Compound & Symmetry & System & experiment & Functional & Result \\
\hline
W$_{4}$CoP & P4/mcc & - & - & PET-OMat-S (machine-learned potential) & arithmetic mean of the Voigt and Reuss shear moduli 98.97 GPa; isotropic Young's modulus in the Voigt–Reuss–Hill (VRH) scheme 265.4 GPa; elastic constant C$_{11}$ 410.4 GPa; elastic constant C$_{12}$ 246.6 GPa; elastic constant C$_{13}$ 194.8 GPa; elastic constant C$_{33}$ 414.1 GPa \\
AgAlGeS$_{4}$ & I$\bar{4}$ & uniaxial strain ∥ [001]: +1% & - & DFT (PBEsol) & theoretical E$_{g}$^dir 2.210 eV \\
FeCuO$_{3}$ & R$\bar{3}$ & - & - & PET-OMat-S (machine-learned potential) & K$_{0}$ 175 GPa \\
InAl$_{5}$N$_{5}$Sb & P3m1 & - & - & mBEEF & theoretical band gap 0.00 eV \\
LiCd$_{2}$InSe$_{4}$ & I$\bar{4}$2m & -3% (001) biaxial strain & - & HSE06 hybrid DFT & strain component in the direction normal to (001) 3.725 % \\
Lu$_{6}$Se$_{5}$ & C2/m & in the unit cell of Sc$_{6}$Se$_{5}$ & - & r2SCAN meta-GGA & density of states within about 0.4 eV of the Fermi energy 0.478 states/eV per atom; arithmetic mean of the Voigt and Reuss shear moduli 46.45 GPa; isotropic Young's modulus in the Voigt–Reuss–Hill (VRH) scheme 123.0 GPa; ν$_{VRH}$ 0.324; polycrystalline longitudinal sound velocity 4.169 km s⁻¹; transverse wave speed c$_{T}$ in a polycrystalline solid 2.128 km s⁻¹ \\
Cu$_{2}$SiTe$_{3}$ & Cm & Cm-ordered & Cu2SiTe3 (cubic or tetragonal): density 5.69 g/cm³ (X-ray density, X-ray diffraction) & r2SCAN meta-GGA & mass per unit volume 5.681 g/cc; average nearest-neighbour interatomic distance 2.526 Å; lattice parameter along the a axis 7.340 Å; lattice parameter b 12.60 Å; unit-cell edge length c 7.222 Å; conventional unit cell angle β 109.6 degrees \\
CoInSn & F$\bar{4}$3m & - & - & MS-PBEl & V/N 19.2 Å³/atom \\
ferroelectric LiTaO3 & R3c & -1% uniaxial strain along [1-100] & unstrained LiTaO3 (R3c): volume 10.56 Å³/atom (diffraction) & r2SCAN meta-GGA & V/N 10.5 Å³/atom \\
Au$_{2}$ClF$_{3}$ & P$\bar{1}$ & - & - & r²SCAN+D3(BJ) & hole eff. mass (directional harmonic avg.) 1.289 mₑ \\
HgZn$_{4}$Te$_{5}$ & R3m & - & - & PET-MAD-S 1.6 (machine-learned potential) & V/N 29.8 Å³/atom \\
RbKCl$_{2}$F$_{12}$ & R$\bar{3}$ & (11$\bar{2}$0) biaxial strain, ε$_{∥}$ = +2%, ε$_{⊥}$ = 0 & - & HSE06 hybrid DFT & theoretical E$_{g}$^dir 4.666 eV \\
HfNb2In & P4/mmm & - & - & DFT (PBEsol) & V/N 19.0 Å³/atom \\
Ca$_{3}$Ga$_{2}$O$_{6}$ & I4/mmm & uniaxial strain ∥ [100]: +2% & - & GW (G0W0@PBE) & theoretical E$_{g}$^dir 3.935 eV; median of the energy distribution of optical transitions 10.21 eV \\
C$_{20}$H$_{28}$I$_{2}$O$_{4}$ & P2$_{1}$/c & - & - & HSE06+D3(BJ) & V/N 10.1 Å³/atom \\
Ga$_{2}$SiO$_{5}$ & Pnma & - & - & MACE-MPA-0 (machine-learned potential) & V/N 11.7 Å³/atom \\